First-principles data

T-La2CuO4 (I4/mmm), +3.6% biaxial strain in the (110) plane by PET-MAD-S 1.6 (machine-learned potential) -> volume 13.9 Å³ per atom [experimental value: unstrained La2CuO4 (Cmce): volume = 13.63 Å³/atom (diffraction)]
monoclinic ordered Hf₀.₅Zr₀.₅S₂ (P2/m), biaxially strained by +1% in the (100) plane by SevenNet-0+D3(BJ) (machine-learned potential) -> volume 21.9 Å³ per atom
Li2AuBi (F-43m) by DFT-PBEsol -> volume 18.8 Å³ per atom [experimental value: volume = 18.38 Å³/atom (diffraction)]
cubic Pd (Fm3̄m), biaxially strained by -1% in the (001) plane by MEAM (force field) -> volume 14.6 Å³ per atom [experimental value: unstrained Pd (Fm-3m): volume = 14.71 Å³/atom (diffraction)]
Zr2HfC3 (P-3m1) by MACE-MPA-0 (machine-learned potential) -> volume 13.0 Å³ per atom
cubic SrMnO₃ (Pm3̄m), P = 4.5 GPa by DFT (r2SCAN) -> volume 10.7 Å³ per atom [experimental value: SrMnO3 (P63/mmc) at ambient pressure: volume = 11.64 Å³/atom (diffraction)]
LaSbAl2O6 (R32) by DFT-PBEsol -> volume 10.6 Å³ per atom
HfZr2MoC2N2 (Cm), +0.75% biaxial strain in the (001) plane by MACE-MPA-0 (machine-learned potential) -> volume 12.3 Å³ per atom
ScV3As5 (P-62m) by MACE-MPA-0 (machine-learned potential) -> volume 25.3 Å³ per atom
MnP-type CrP by PET-OMat-S (machine-learned potential) -> volume 12.2 Å³ per atom [experimental value: volume = 12.47 Å³/atom (diffraction)]
InTe-II, P = 6 GPa by PBE+D3 -> volume 27.1 Å³ per atom [experimental value: InTe (Fm-3m) at ambient pressure: volume = 29.22 Å³/atom (diffraction)]
tetragonal TaNbS₅ (I4mm) by revPBE -> volume 34.8 Å³ per atom
RbLiMn3O6 (C2) by SevenNet-0+D3(BJ) (machine-learned potential) -> volume 12.7 Å³ per atom
tetragonal CdInTeSe (P4/mmm), +3% strain applied along the [110] axis by DFT-PBEsol -> volume 26.0 Å³ per atom
monoclinic SrAl₆ZrO₁₂ (C2), biaxially strained by -2% in the (100) plane by rigid-ion Morse (force field) -> volume 11.0 Å³ per atom
monoclinic ordered ReS₁.₂₅Se₀.₇₅ (Pm), biaxially strained by -3% in the (001) plane by PBE+D3(BJ) -> volume 17.6 Å³ per atom
monoclinic ordered In₀.₅Ga₁.₅O₃ (Cm) by GFN1-xTB (tight binding) -> volume 12.5 Å³ per atom
trigonal ordered AlP₀.₂₅As₀.₂₅Sb₀.₅ (P3m1) by DFT-PBEsol -> volume 25.3 Å³ per atom
rock-salt HgTe (Fm3̄m) by DFT-PBEsol -> volume 26.4 Å³ per atom [experimental value: HgTe (F-43m): volume = 33.85 Å³/atom (diffraction)]
triclinic Si₂As₃PO₁₄ (P1), biaxially strained by +2% in the (001) plane by PET-OMAD-S (machine-learned potential) -> volume 10.8 Å³ per atom
Zn2SSe (R3m) by DFT (LDA) -> volume 20.1 Å³ per atom
rhombohedral Sr₂CaGa₃Sn₃H₃ (R3) by PET-OMat-S+D3(BJ) (machine-learned potential) -> volume 20.8 Å³ per atom
orthorhombic GeSi₄C (Imm2), -1% strain applied along the [001] axis by DFT (LDA) -> volume 16.6 Å³ per atom
tetragonal Ba₂MgCrO₆ (P4/mmm) by CHGNet 0.3.0 (machine-learned potential) -> volume 13.5 Å³ per atom
orthorhombic SiO₂ (Fddd) by BKS (force field) -> volume 13.8 Å³ per atom [experimental value: SiO2 (P3221): volume = 12.56 Å³/atom (diffraction)]
Ag6GaSb (P-6m2) by PET-OMAD-S (machine-learned potential) -> volume 17.5 Å³ per atom
orthorhombic Hf₂ZrMoSi₄ (Pmmm) by PET-OMAD-S (machine-learned potential) -> volume 16.5 Å³ per atom
WMoP2I2 (Pmc21), +1% uniaxial strain along [001] by r2SCAN+D3(BJ) -> volume 22.5 Å³ per atom
tetragonal NiIr (P4/mmm) by MACE-MPA-0 (machine-learned potential) -> volume 12.8 Å³ per atom
cubic Li₂Sn (Fm3̄m) by vdW-DF-C09 -> volume 23.4 Å³ per atom
monoclinic Na₂SnHfO₄ (Cm) by rev-vdW-DF2 -> volume 15.6 Å³ per atom
orthorhombic ordered IrGe₀.₅Si₀.₅ (Pmn2₁), -1% strain applied along the [100] axis by DFT-PBEsol -> volume 14.7 Å³ per atom